When Cs2O [Pnma, orthorhombic] is calculated with r²SCAN+rVV10, the density is 4.83 g/cm³, the energy above competing phases is 36 meV/atom and the cohesive energy is 2.63 eV/atom. When Cs2O (CdI2 type) is measured, the cohesive energy is 173 kcal/mol. When Cs2O (R-3m) is measured, the density is 4.65 g/cm³.

When O6RaSr2Te [I-4, tetragonal] is calculated with DFT-r2SCAN, the magnetic moment is 0.0 μB per atom.

We ran DFT-r2SCAN on AgCl6Cs2Na [Fm-3m, cubic] and found that its volume is 29 Å³ per atom.

When AgF6LuPb [P-3, trigonal] is calculated with PBE0, the calculated band gap is 6.1 eV.

We ran r²SCAN+rVV10 on F4RbSc [P21/m, monoclinic] and found that its formation energy is -3.9 eV per atom.

When CaZrTeO6 [Pc] is calculated with DFT-r2SCAN, the density is 4.98 g/cm³, the energy above competing phases is 74 meV/atom and the cohesive energy is 5.50 eV/atom.

When Mg3NiO4 [Pm-3m, cubic] (transition: Néel) is calculated with r²SCAN+rVV10 fit to orders, the Curie-Weiss temperature by the fit to orders is -916 K, the magnon bandwidth by the fit to orders is 195 meV and the magnon speed by the fit to orders is 69.3 km/s.

When I8Pt [C2/m, monoclinic] is calculated with r²SCAN+D4, the formation energy is -0.1 eV per atom.

When PtZn [Pm-3m, cubic] (no spin) is calculated with DFT-r2SCAN, the volume is 14 Å³ per atom. When PtZn (P4/mmm) is measured, the volume is 14.40 Å³/atom (diffraction).

When BaCoLaMnO6 [P-1, triclinic] is calculated with r²SCAN+U, the volume is 12 Å³ per atom.

We ran r²SCAN+U on FeO4VZn [Imma, orthorhombic] and found that its magnetic moment is 0.4 μB per atom.

When Be6H13Li [C2/c, monoclinic] is calculated with DFT-r2SCAN, the magnetic moment is 0.0 μB per atom.